DFT results

- GaAlP2 (P3m1, trigonal): PBEsol volume 20.3 Å³ per atom
- CaMg2PBi (P3m1): PBEsol bulk modulus 47 GPa
- zinc-blende HfC (F-43m): PBEsol shear modulus (Hill average) 21.42 GPa, Young's modulus (Hill average) 61.62 GPa, elastic constant C11 172.1 GPa, elastic constant C12 164.4 GPa, elastic constant C44 54.32 GPa [expt.: HfC (Fm-3m): shear modulus 195 GPa (room-temperature experiment of Brown et al. 1966); HfC (face-centered cubic, Fm-3m): Young's modulus 425 GPa]
- chalcopyrite AgInSe2 (I-42d): HSE06 theoretical band gap 0.93 eV [expt.: band gap 1.2 eV]
- Zn4SSeTe2 (P-42m, tetragonal): HSE06 theoretical band gap 1.95 eV
- Ta2W3N5 (P-6m2), +2.4% biaxial strain in the (0001) plane: PBE volume 11.0 Å³ per atom
- BAlAsN (P3m1, trigonal): PET-OMat-S (machine-learned potential) volume 12.7 Å³ per atom
- CaF2-type nickel disilicide: PBE elastic constant C44 69.55 GPa
- K2MnF6 (P63mc): PBE+U largest spin moment on one atom 2.970 μB
- YScCo2Ga10 (Pmmm, orthorhombic): optB88-vdW volume 17.1 Å³ per atom
- HfTiS4, 2D sheet: PBEsol (remark: doubtful) mean electron mass 0.44 electron masses
- Co3Pd (P-6m2, hexagonal), lattice parameters set to Co3Cu values: PBE density of states within about 0.2 eV of the Fermi level 0.950 states/eV per atom, mean Fermi velocity 3.174 10⁵ m/s, spin polarisation near the Fermi level -64.64 %, largest spin moment on one atom 1.691 μB, Drude plasma energy (mean over directions) 6.170 eV, Drude plasma energy (in the basal plane) 6.558 eV
- Au3Cd3AlAs (Pmm2): LDA density of states within about 0.2 eV of the Fermi level 0.286 states/eV per atom
- LiLaV2O7 (I-4m2, tetragonal): PBEsol+U mean electron mass 0.51 electron masses
- NbSi4C3Ge2 (P3m1, trigonal), at a pressure of 3 GPa: GFN1-xTB (tight binding) density of states within about 0.2 eV of the Fermi level 0.511 states/eV per atom
- TiMoN (P3m1, trigonal): WC (remark: doubtful: it includes the strain energy of another functional's geometry) energy of formation -0.96 eV per atom
- Ga3Al2As4Sb (R3m, rhombohedral): PET-MAD-S 1.6 (machine-learned potential) (remark: without LO-TO splitting) top optical phonon 378 cm⁻¹
- Ba5MoV4O15 (Cmmm, orthorhombic): r²SCAN net moment 0.24 μB per atom
- Sn4S5Se3 (P3m1, trigonal), under biaxial strain of -4.5% in the (0001) plane: r2SCAN+rVV10 (remark: doubtful: the gap is so narrow that the bands may be crossed or inverted) theoretical band gap 0.11 eV [expt.: unstrained SnS1.25Se0.75 (alloy, P-3m1): optical gap 1.71 eV (300 K, piezoreflectance)]
- cobalt monogermanide (R-3m, rhombohedral): LDA (VWN) density of states within about 0.2 eV of the Fermi level 0.891 states/eV per atom, mean Fermi velocity 3.265 10⁵ m/s, largest spin moment on one atom 0.000 μB
- PdRu (P4/mmm, tetragonal), lattice parameters set to NiRu values: PBEsol mean distance to the nearest neighbour 2.559 Å, mean distance from the Pd site to its 12 nearest neighbours 2.564 Å
- La2Lu2N3F3 (Pm, monoclinic), (001) in-plane biaxial strain of +2%, no out-of-plane cell relaxation: HSEsol theoretical smallest direct gap 3.009 eV
- indium(III) arsenide, under biaxial strain of +0.75% in the (110) plane: PBEsol+D3(BJ)-ATM energy relative to the unstrained cell 1.014 meV/atom, mean in-plane stress, positive in tension 0.807 GPa
- Lu2RhCoC2 (Pmmm), -0.75% biaxial strain in the (100) plane: PBEsol lattice constant a 3.564 Å, lattice constant b 3.744 Å, lattice constant c 6.387 Å, density 10.44 g/cm³, mean distance to the nearest neighbour 2.023 Å, shortest distance from Lu to its first shell of neighbours 2.414 Å